Calculated properties

With PBEsol, we obtain for Zn$_2$Sn$_2$AsP$_3$ (C2) a CBM effective mass of 0.05 m₀. With r2SCAN, we obtain for the F$_{\mathrm{O}}$ defect (next to 1 Nb and 1 Ta) in TaNbO$_5$ (P2$_1$/m) (1 in 20) (remark: doubtful: it includes the strain energy of another functional's geometry) a ΔE$_{sub}$ of 0.3 eV. With PBEsol, we obtain for TaWC$_2$ (P$\bar{6}$m2) (remark: doubtful) an electronic DOS in a window of about ±0.4 eV centered on the Fermi energy of 0.385 states/eV per atom. Calculations on the (10-10) surface of hcp Ir (P63/mmc) (11.9 Å film) with PET-OMat-S (machine-learned potential) yield a γ$_{surf}$ of 2.2 J m⁻². In experiments on bulk GaP (F-43m), the smallest direct gap is 2.78 eV (E0 end point of the alloy series). Calculations on the (110) surface of zinc-blende GaP (F-43m) (3.9 Å film) with PBE yield a theoretical min. direct gap of 2.053 eV. Calculations on the (001) surface of MoSi2-type Au2Al (I4/mmm) (17.5 Å film) with PBE (remark: doubtful: it includes the strain energy of another functional's geometry) yield a γ$_{surf}$ of 1.1 J m⁻². With WC, we obtain for a (100) slab of orthorhombic plumbous chloride (15.1 Å film) an IP of 5.5 eV. With revPBE, we obtain for a (111) slab of face-centered cubic copper (8.4 Å film) an electronic DOS in a window of about ±0.2 eV centered on the Fermi energy of 0.342 states/eV per atom.